Simulation summary

At the HSE06 level, GdV3O9 (P21/m) shows a theoretical smallest direct gap of 2.00 eV and a theoretical Eg (with SOC) of 2.00 eV. Experimentally, GaN (P63mc) has a band gap of 3.5 eV (wurtzite, 300 K). At the G0W0@r2SCAN level, GaN (atoms: as cut, against: CdTe) shows a theoretical Eg (G0W0) of 3.51 eV. At the r2SCAN level, SnZrCu2 (#225) shows a net spin moment of 0.00 μB per atom. At the a hybrid's calculation of manganese's light (HSE06 ΔSCF on r2SCAN+U's structure, scaled to measurement) level, orthorhombic CaTiO3 (Pnma) (ion: Mn2+, site: Ca) shows a Mn²⁺ emission energy of 2.018 eV. At the r2SCAN+rVV10 level, Ac3In11 (Immm) shows an elongation of the crystal's equilibrium form of 1.04, a flatness of the crystal's equilibrium form of 1.009, a dominant facet family's share of the equilibrium crystal shape (ECS) area of 50 %, a surface energy weighted by Wulff facet area fractions of 0.73 J m⁻², an E_f of a 5 nm nanoparticle of -0.318 eV atom⁻¹ and a sphericity of the equilibrium crystal shape of 0.95. At the r2SCAN level, the neutral oxygen vacancy (V_O) in Aurivillius-phase W2Bi2O9 (#60) shows a total magnetic moment change ΔM upon vacancy formation of 0.00 μB. At the r2SCAN, against HSE06's band edges level, a sulfur atom occupying a chlorine lattice site (S_Cl) in La2NHCl2 (#72) shows a donor energy level below the bottom of the conduction band of 2.31 eV, an acceptor ionization energy of 1.71 eV and an ionization energy of the deepest defect level, measured from the nearer band edge of 1.71 eV. According to r2SCANh, In8Mg15CaP8N32 (#1) has a theoretical Eg (with SOC) of 3.03 eV, a density of 4.38 g cm⁻³ and an E_hull (compound itself excluded from the hull) of 24 meV per atom. According to r2SCAN, Mg3AuAl3Ge2 (P-62m) has a density of 5.11 g cm⁻³, an E_hull (compound itself excluded from the hull) of 32 meV per atom, a cohesive energy of the solid of 3.32 eV atom⁻¹ and a N(EF) of 0.21 per eV per atom. At the r2SCAN level, Al8FeBe7Si8N24 (#1) shows an E_form of -1.37 eV atom⁻¹. At the r2SCAN level, a (110) slab of SnCdCuAgSe4 (#82) shows a surface energy of 0.42 J m⁻². According to HSE06, CsHoZnSe3 (Cmcm) (remark: 4f levels left out) has a theoretical energy gap of 3.13 eV.